DFT results

Crystal  Symmetry  Functional  Calculated band gap [eV]  expt.
CuAlGeSe4  I-4, No. 82  HSE  2.02  CuAlGeSe4 (tetragonal): band gap 2.34 eV
Cu2ZnSiSe2S2  C2, No. 5  HSE  2.11  -
BiInTe  Pnma, No. 62  r2SCANh  1.29  -
cubic PbHfO3  -  HSE  3.50  PbHfO3 (perovskite, Pbam): band gap 3.4 eV (optical measurement)